Computed values

compound	space group	case	experiment	method	remark	result
SrRuO3	I4/mcm	+1% biaxial strain in the (001) plane	-	MACE-MPA-0 (machine-learned potential)	-	energy relative to the unstrained cell 1.310 meV/atom; mean in-plane stress, positive in tension 1.670 GPa
SnCdPb4Te6	P-3m1, No. 164	-	-	DFT (PBEsol)	-	hole mass (harmonic mean over directions) 0.181 m_e
Pt4SiGe3	R3	-	-	r2SCAN meta-GGA	-	density of states at the Fermi level 0.210 states/eV per atom
SnGaTe2	P4/mmm, No. 123	-	-	PET-OMat-S (machine-learned potential)	-	lowest optical phonon at the zone centre (negative if imaginary) 37.22 cm⁻¹
MnBi	P63/mmc	-2.25% biaxial strain in the (11-20) plane, other dimensions held	MnBi (P63/mmc): net moment 2.05 μB/atom (at 5 K, by magnetometry, on a single crystal)	AM05	-	net magnetic moment 1.65 μB per atom
Al2Ga	Immm, No. 71	-	-	MS2	doubtful: it includes the strain energy of another functional's geometry	formation energy 0.01 eV per atom
Ge3Hf3N8	Pm, No. 6	-	-	r2SCAN meta-GGA	doubtful	hole mass (harmonic mean over directions) 2.308 m_e
Al4Cu2NiPt	Pmmm, No. 47	-	-	DFT (PBEsol)	-	volume 13.0 Å³ per atom
ordered Sn0.5Ge0.5Se0.5Te0.5	-	atomically thin sheet, uniaxially strained in-plane by -0.8%, normal to a shortest lattice vector	-	rSCAN	doubtful	ionization potential 4.00 eV
ordered Rb0.5Li0.5TaO3	Pmm2, No. 25	-	-	DFT (PBEsol)	doubtful	hole mass (harmonic mean over directions) 1.713 m_e
AlCaLiAs2	Pmmm, No. 47	-	-	PET-OMat-S (machine-learned potential)	-	volume 26.9 Å³ per atom
V2SiN2S2	P-6m2, No. 187	(0001) plane strained biaxially by -0.8%	-	MACE-MPA-0 (machine-learned potential)	-	lowest optical phonon at the zone centre (negative if imaginary) 74.44 cm⁻¹
MgNaKF4	I4mm, No. 107	-3.6% biaxial (001) strain at constant perpendicular cell length	-	HSE06@PBE	-	calculated band gap 8.77 eV
h-BTO	-	uniaxially strained by -1% along [0001]	-	DFT (PBE)	-	mean transverse strain 0.228 %
MnTiSi2	P21, No. 4	-	-	r2SCAN meta-GGA	-	density of states within about 0.2 eV of the Fermi level 0.489 states/eV per atom; spin polarisation near the Fermi level 9.72 %; largest spin moment on one atom 1.692 μB
NaLiSe2	P-3m1	-	-	DFT (PBEsol)	-	highest zone-centre vibration of the computed cell 260.0 cm⁻¹; energy relative to the P63/mmc order -3.830 meV/atom